DFT results

A two-dimensional (2D) nanosheet of S2Se2SnZr (space group #6) (thickness 1 layer) was studied in PET-OMat-S+D3(BJ) (machine-learned potential), where its ΔHf equals -0.83 eV/atom.

Within PET-MAD-S 1.6 (machine-learned potential), Pt2SSe2Te (space group #8) is found to have a ΔHf of -0.45 eV/atom.

Within PET-MAD-S 1.6 (machine-learned potential), TiCu (space group P-6m2) is found to have a ΔHf of 0.13 eV/atom. As measured, TiCu (P4/nmm) has a formation enthalpy of -19.2 kJ/mol (powder, high-temperature calorimetry).

As5Ga2In3 (space group #8) was studied in DFT (PBE), where its ΔHf equals -0.27 eV/atom.